TiAu2 (I4/mmm) by DFT (PBEsol) → atomic volume 16 A^3/atom [experiment: volume = 16.74 Å³/atom (diffraction)]
HfTa3Si4 (Pmm2) by DFT (PBE) → crystallographic density Dx 10.48 g cm⁻³, mean nearest-neighbour distance 2.674 Å, lattice constant a 3.333 Å, b-axis length 8.029 Å, lattice parameter c 4.936 Å, average distance from the Ta site to its 12 nearest neighbors 2.890 Å
ReWO₆ (P4/mmm) by PW91 → density of states within about 0.2 eV of the Fermi energy 0.172 states/eV per atom
Ti₂ZrBa₃O₉ (Pmm2), pressure: 2.5 GPa by SevenNet-l3i5 (machine-learned potential) → atomic volume 14 A^3/atom